* Mn5Si (space group C2/m), (101) surface: r2SCAN surface energy σ 1.87 J m⁻²
* (110)-oriented CaF2-type CoSi$_{2}$ surface, no spin: PBEsol electron work function 4.95 eV; vs measured: CoSi2 (Fm-3m): work function 4.77 eV (photoemission in ultrahigh vacuum)
* BaCu$_{10}$MnSb$_{4}$S$_{13}$ (space group #42): HSE06 maximum local magnetic moment 4.26 μ_B, J$_{s}$ 0.10 T
* high-temperature Ru$_{2}$Ge$_{3}$: r2SCAN net magnetic moment μ 0.00 μB/atom